Calculations on Ca3Ga3Ni2 (space group No. 63) with r2SCAN meta-GGA (remark: metallic, and in good metals electrons carry most of the heat) yield a bulk modulus divided by modulus of rigidity of 2.32, a P-wave velocity V_P of 4.47 km s⁻¹, a transverse sound velocity of 2.34 km s⁻¹, a Debye sound velocity v_D of 2.62 km s⁻¹, a T_D of 284 K and a minimum lattice thermal conductivity of 0.68 W/(m·K). With r2SCAN meta-GGA, we obtain for IrTa4W3 (space group No. 47) (remark: metallic, and in good metals electrons carry most of the heat) a bulk modulus divided by modulus of rigidity of 2.46, a P-wave velocity V_P of 4.75 km s⁻¹, a transverse sound velocity of 2.44 km s⁻¹, a Debye sound velocity v_D of 2.73 km s⁻¹, a T_D of 319 K and a minimum lattice thermal conductivity of 0.82 W/(m·K). Calculations on Ba2MgAg4Zn3 (space group P-4m2) with r2SCAN meta-GGA (remark: metallic, and in good metals electrons carry most of the heat) yield a bulk modulus divided by modulus of rigidity of 4.91, a P-wave velocity V_P of 3.05 km s⁻¹, a transverse sound velocity of 1.22 km s⁻¹, a Debye sound velocity v_D of 1.38 km s⁻¹, a T_D of 143 K and a minimum lattice thermal conductivity of 0.37 W/(m·K). With r2SCAN meta-GGA, we obtain for GaNiS2 (space group No. 115) a bulk modulus divided by modulus of rigidity of 2.37, a P-wave velocity V_P of 5.60 km s⁻¹, a transverse sound velocity of 2.91 km s⁻¹, a Debye sound velocity v_D of 3.25 km s⁻¹, a T_D of 370 K and a minimum lattice thermal conductivity of 0.93 W/(m·K). With r2SCAN meta-GGA, we obtain for FInNb4O5 (space group No. 123) (remark: metallic, and in good metals electrons carry most of the heat) a bulk modulus divided by modulus of rigidity of 1.86, a P-wave velocity V_P of 6.47 km s⁻¹, a transverse sound velocity of 3.62 km s⁻¹, a Debye sound velocity v_D of 4.03 km s⁻¹, a T_D of 504 K and a minimum lattice thermal conductivity of 1.3 W/(m·K). Calculations on CaSb4Te7 (space group No. 164) with r2SCAN+rVV10 yield a bulk modulus divided by modulus of rigidity of 1.57, a P-wave velocity V_P of 3.14 km s⁻¹, a transverse sound velocity of 1.84 km s⁻¹, a Debye sound velocity v_D of 2.04 km s⁻¹, a T_D of 190 K and a minimum lattice thermal conductivity of 0.37 W/(m·K). Calculations on gamma-MnP4 with r2SCAN meta-GGA yield a bulk modulus divided by modulus of rigidity of 1.13, a P-wave velocity V_P of 8.74 km s⁻¹, a transverse sound velocity of 5.56 km s⁻¹, a Debye sound velocity v_D of 6.12 km s⁻¹, a T_D of 747 K and a minimum lattice thermal conductivity of 1.9 W/(m·K). Calculations on Au3SbS3 (space group R3c) with r2SCAN meta-GGA yield a bulk modulus divided by modulus of rigidity of 2.24, a P-wave velocity V_P of 2.46 km s⁻¹, a transverse sound velocity of 1.30 km s⁻¹, a Debye sound velocity v_D of 1.46 km s⁻¹, a T_D of 153 K and a minimum lattice thermal conductivity of 0.35 W/(m·K). Calculations on Te3Tl2 (space group No. 9) with r2SCAN+rVV10 yield a bulk modulus divided by modulus of rigidity of 2.88, a P-wave velocity V_P of 2.08 km s⁻¹, a transverse sound velocity of 1.02 km s⁻¹, a Debye sound velocity v_D of 1.14 km s⁻¹, a T_D of 104 K and a minimum lattice thermal conductivity of 0.21 W/(m·K). With r2SCAN+rVV10, we obtain for BiHgN (space group No. 12) (remark: metallic, and in good metals electrons carry most of the heat) a bulk modulus divided by modulus of rigidity of 2.76, a P-wave velocity V_P of 1.74 km s⁻¹, a transverse sound velocity of 0.86 km s⁻¹, a Debye sound velocity v_D of 0.97 km s⁻¹, a T_D of 92 K and a minimum lattice thermal conductivity of 0.20 W/(m·K). With r2SCAN+U, we obtain for V2OF5 (space group P1) a bulk modulus divided by modulus of rigidity of 0.68, a P-wave velocity V_P of 4.92 km s⁻¹, a transverse sound velocity of 3.47 km s⁻¹, a Debye sound velocity v_D of 3.77 km s⁻¹, a T_D of 483 K and a minimum lattice thermal conductivity of 1.2 W/(m·K). With r2SCAN meta-GGA, we obtain for BaMg3 (space group No. 63) (remark: metallic, and in good metals electrons carry most of the heat) a bulk modulus divided by modulus of rigidity of 2.22, a P-wave velocity V_P of 3.70 km s⁻¹, a transverse sound velocity of 1.96 km s⁻¹, a Debye sound velocity v_D of 2.19 km s⁻¹, a T_D of 205 K and a minimum lattice thermal conductivity of 0.42 W/(m·K). With r2SCAN meta-GGA, we obtain for GeMgY (space group No. 139) (remark: metallic, and in good metals electrons carry most of the heat) a bulk modulus divided by modulus of rigidity of 1.27, a P-wave velocity V_P of 5.60 km s⁻¹, a transverse sound velocity of 3.47 km s⁻¹, a Debye sound velocity v_D of 3.82 km s⁻¹, a T_D of 405 K and a minimum lattice thermal conductivity of 0.88 W/(m·K). Calculations on W2O2(PO4)(P2O7) (space group P-1) with r2SCAN+U yield a bulk modulus divided by modulus of rigidity of 1.20, a P-wave velocity V_P of 4.22 km s⁻¹, a transverse sound velocity of 2.65 km s⁻¹, a Debye sound velocity v_D of 2.92 km s⁻¹, a T_D of 357 K and a minimum lattice thermal conductivity of 0.90 W/(m·K). With r2SCAN meta-GGA, we obtain for Ba3CaO9Ru2 (space group No. 164) a bulk modulus divided by modulus of rigidity of 1.69, a P-wave velocity V_P of 6.13 km s⁻¹, a transverse sound velocity of 3.53 km s⁻¹, a Debye sound velocity v_D of 3.92 km s⁻¹, a T_D of 484 K and a minimum lattice thermal conductivity of 1.3 W/(m·K). When Ba3CaO9Ru2 (P63/mmc) is measured, the Debye temperature is 360 K (polycrystal, calorimetric, heat capacity). Calculations on MgPt7Si2 (space group I4/mmm) with r2SCAN meta-GGA (remark: metallic, and in good metals electrons carry most of the heat) yield a bulk modulus divided by modulus of rigidity of 2.90, a P-wave velocity V_P of 4.48 km s⁻¹, a transverse sound velocity of 2.18 km s⁻¹, a Debye sound velocity v_D of 2.45 km s⁻¹, a T_D of 293 K and a minimum lattice thermal conductivity of 0.80 W/(m·K). With r2SCAN+rVV10, we obtain for C4H5AgN4S2 (space group P-1) a bulk modulus divided by modulus of rigidity of 2.81, a P-wave velocity V_P of 2.87 km s⁻¹, a transverse sound velocity of 1.41 km s⁻¹, a Debye sound velocity v_D of 1.59 km s⁻¹, a T_D of 205 K and a minimum lattice thermal conductivity of 0.60 W/(m·K). Calculations on Co3Cr8NiS16 (space group No. 160) with r2SCAN meta-GGA yield a bulk modulus divided by modulus of rigidity of 2.52, a P-wave velocity V_P of 5.90 km s⁻¹, a transverse sound velocity of 3.01 km s⁻¹, a Debye sound velocity v_D of 3.37 km s⁻¹, a T_D of 388 K and a minimum lattice thermal conductivity of 0.99 W/(m·K). With r2SCAN+rVV10, we obtain for SSe (space group No. 5) a bulk modulus divided by modulus of rigidity of 1.87, a P-wave velocity V_P of 2.54 km s⁻¹, a transverse sound velocity of 1.42 km s⁻¹, a Debye sound velocity v_D of 1.58 km s⁻¹, a T_D of 157 K and a minimum lattice thermal conductivity of 0.33 W/(m·K). With r2SCAN meta-GGA, we obtain for AlAuCuZn (space group No. 216) (remark: metallic, and in good metals electrons carry most of the heat) a bulk modulus divided by modulus of rigidity of 5.12, a P-wave velocity V_P of 4.15 km s⁻¹, a transverse sound velocity of 1.63 km s⁻¹, a Debye sound velocity v_D of 1.85 km s⁻¹, a T_D of 227 K and a minimum lattice thermal conductivity of 0.70 W/(m·K). Calculations on Ba2Cu4GeSb3 (space group No. 115) with r2SCAN meta-GGA (remark: metallic, and in good metals electrons carry most of the heat) yield a bulk modulus divided by modulus of rigidity of 2.06, a P-wave velocity V_P of 3.88 km s⁻¹, a transverse sound velocity of 2.11 km s⁻¹, a Debye sound velocity v_D of 2.35 km s⁻¹, a T_D of 247 K and a minimum lattice thermal conductivity of 0.56 W/(m·K). Calculations on Ag2BGaS4 (space group No. 82) with r2SCAN meta-GGA yield a bulk modulus divided by modulus of rigidity of 3.74, a P-wave velocity V_P of 4.83 km s⁻¹, a transverse sound velocity of 2.14 km s⁻¹, a Debye sound velocity v_D of 2.42 km s⁻¹, a T_D of 271 K and a minimum lattice thermal conductivity of 0.72 W/(m·K). With r2SCAN meta-GGA, we obtain for BaGa2O6Te (space group No. 15) a bulk modulus divided by modulus of rigidity of 1.78, a P-wave velocity V_P of 4.41 km s⁻¹, a transverse sound velocity of 2.50 km s⁻¹, a Debye sound velocity v_D of 2.78 km s⁻¹, a T_D of 331 K and a minimum lattice thermal conductivity of 0.84 W/(m·K). With r2SCAN meta-GGA, we obtain for NTaTi (space group No. 62) (remark: metallic, and in good metals electrons carry most of the heat) a bulk modulus divided by modulus of rigidity of 2.12, a P-wave velocity V_P of 6.02 km s⁻¹, a transverse sound velocity of 3.24 km s⁻¹, a Debye sound velocity v_D of 3.62 km s⁻¹, a T_D of 461 K and a minimum lattice thermal conductivity of 1.3 W/(m·K). Calculations on AgPt2Sc2 (space group No. 127) with r2SCAN meta-GGA (remark: metallic, and in good metals electrons carry most of the heat) yield a bulk modulus divided by modulus of rigidity of 3.27, a P-wave velocity V_P of 4.10 km s⁻¹, a transverse sound velocity of 1.91 km s⁻¹, a Debye sound velocity v_D of 2.15 km s⁻¹, a T_D of 242 K and a minimum lattice thermal conductivity of 0.63 W/(m·K). Calculations on Y2Te3 (space group R-3) with r2SCAN+rVV10 yield a bulk modulus divided by modulus of rigidity of 1.62, a P-wave velocity V_P of 3.50 km s⁻¹, a transverse sound velocity of 2.04 km s⁻¹, a Debye sound velocity v_D of 2.26 km s⁻¹, a T_D of 205 K and a minimum lattice thermal conductivity of 0.39 W/(m·K). Calculations on NaPSr (space group No. 189) with r2SCAN+rVV10 yield a bulk modulus divided by modulus of rigidity of 1.30, a P-wave velocity V_P of 5.23 km s⁻¹, a transverse sound velocity of 3.22 km s⁻¹, a Debye sound velocity v_D of 3.55 km s⁻¹, a T_D of 362 K and a minimum lattice thermal conductivity of 0.76 W/(m·K). With r2SCAN meta-GGA, we obtain for SnGeAs2 (space group Ima2) (remark: metallic, and in good metals electrons carry most of the heat) a bulk modulus divided by modulus of rigidity of 2.00, a P-wave velocity V_P of 4.16 km s⁻¹, a transverse sound velocity of 2.28 km s⁻¹, a Debye sound velocity v_D of 2.54 km s⁻¹, a T_D of 267 K and a minimum lattice thermal conductivity of 0.60 W/(m·K). Calculations on AlNiRuY2 (space group No. 44) with r2SCAN meta-GGA (remark: metallic, and in good metals electrons carry most of the heat) yield a bulk modulus divided by modulus of rigidity of 3.23, a P-wave velocity V_P of 4.85 km s⁻¹, a transverse sound velocity of 2.27 km s⁻¹, a Debye sound velocity v_D of 2.56 km s⁻¹, a T_D of 283 K and a minimum lattice thermal conductivity of 0.72 W/(m·K). With r2SCAN+rVV10, we obtain for Ba2Cl7Er (space group No. 14) a bulk modulus divided by modulus of rigidity of 2.26, a P-wave velocity V_P of 3.76 km s⁻¹, a transverse sound velocity of 1.98 km s⁻¹, a Debye sound velocity v_D of 2.21 km s⁻¹, a T_D of 219 K and a minimum lattice thermal conductivity of 0.47 W/(m·K). With r2SCAN meta-GGA, we obtain for AsClHg3S4 (space group No. 186) a bulk modulus divided by modulus of rigidity of 1.96, a P-wave velocity V_P of 2.76 km s⁻¹, a transverse sound velocity of 1.52 km s⁻¹, a Debye sound velocity v_D of 1.69 km s⁻¹, a T_D of 172 K and a minimum lattice thermal conductivity of 0.38 W/(m·K). With r2SCAN meta-GGA, we obtain for Ca3La2 (space group No. 166) (remark: metallic, and in good metals electrons carry most of the heat) a bulk modulus divided by modulus of rigidity of 1.79, a P-wave velocity V_P of 3.34 km s⁻¹, a transverse sound velocity of 1.89 km s⁻¹, a Debye sound velocity v_D of 2.10 km s⁻¹, a T_D of 180 K and a minimum lattice thermal conductivity of 0.33 W/(m·K).